Computed values

formula & symmetry & case & method & result & measured \\
\hline
SnRh5Ti2 & No. 55 & - & r2SCAN+rVV10 & ρ_calc 10.36 g/cm3; E_hull (compound itself excluded from the hull) -61 meV atom⁻¹; cohesion energy 6.10 eV atom⁻¹; electronic DOS g(EF) 0.37 per eV per atom & - \\
Ge2SiAs3 & No. 12 & - & optB86b-vdW & volume per atom 23.3 A^3/atom & - \\
NbGdNaKO5 & No. 129 & - & DFT-r2SCAN & volume per atom 14.6 A^3/atom & - \\
beta-AlNi & - & - & DFT-r2SCAN & net transport spin polarization along the majority-spin direction 0.00 %; minimum plasma frequency over all directions 7.34 eV; highest Drude plasma frequency along any direction 7.34 eV; ρλ product 7.3 10⁻¹⁶ Ω m²; minimum ρλ over the transport axes 7.3 10⁻¹⁶ Ω m²; resistivity times electron mean free path along the axis where the product is largest 7.3 10⁻¹⁶ Ω m² & - \\
AgMg2AlSe4 & Pmn21 & - & r2SCAN+rVV10 & shear modulus G 17 GPa; modulus of elasticity 46 GPa & - \\
TaW7 & Im-3m & interstitial C & DFT-r2SCAN & binding energy for single-C insertion -1.39 eV; relaxation volume Ω_rel of an interstitial carbon atom 9.2 Å³; change in total cell magnetisation on addition of one carbon atom 0.00 μB & - \\
B2AsP & No. 122 & - & an optimally tuned hybrid with spin-orbit coupling & calculated band-gap energy 1.95 eV & - \\
MnZnSb & P21/m & - & DFT-r2SCAN & volume per atom 18.9 A^3/atom & - \\
MnCs2F5 & No. 123 & - & r2SCAN+U & net magnetic moment μ 0.00 μB per atom & - \\
Sc9Te2 & No. 36 & - & r2SCAN+rVV10 & formation energy -0.52 eV atom⁻¹ & - \\
AlIr5Mg2B2 & No. 127 & - & DFT-r2SCAN & formation energy -0.67 eV atom⁻¹ & - \\
Zn4CdS5 & No. 156 & - & DFT-r2SCAN & ρ_calc 4.29 g/cm3; E_hull (compound itself excluded from the hull) 23 meV atom⁻¹; cohesion energy 3.08 eV atom⁻¹ & - \\
Zr2NiN2 & No. 139 & - & DFT-r2SCAN & calculated band-gap energy 0.00 eV & - \\
BaRbPO4 & No. 62 & - & r2SCAN+rVV10 & calculated band-gap energy 6.03 eV & - \\
BaIrZn3 & Imma & - & r2SCAN+rVV10 & volume per atom 22.1 A^3/atom & - \\
beta-Si3N4 & P63/m & - & DFT-r2SCAN & volume per atom 10.4 A^3/atom & volume 10.40 Å³/atom (295 K, diffraction) \\
ScYO2 (10-11) & No. 166 & - & DFT-PBEsol & surface energy σ 1.30 J m-2 & - \\
AlIn2P3 & No. 119 & - & DFT-HSE06 & net magnetic moment μ 0.00 μB per atom & - \\
Zr4NiP & P4/nbm & - & DFT-r2SCAN & net magnetic moment μ 0.00 μB per atom & - \\
WZ GaAs & - & - & DFT-HSE06 & calculated band-gap energy 1.44 eV & GaAs (phase not stated): band gap 1.43 eV (E0 gap) \\
Y2B3C2 & No. 65 & - & DFT (LDA) & net magnetic moment μ 0.00 μB per atom & - \\
rock salt MgO & - & - & r2SCAN+U+rVV10 & volume per atom 9.2 A^3/atom & volume 9.35 Å³/atom (300 K, diffraction) \\
BaCl2O6 & No. 43 & - & DFT-HSE06 & calculated band-gap energy 7.28 eV & - \\
CuGdSi (10-12) & No. 194 & - & RPBE & H adsorption energy (RPBE) -0.76 eV; S adsorption energy (RPBE) -2.36 eV; DFT-RPBE ΔΔE_ads(H − S) 1.60 eV & - \\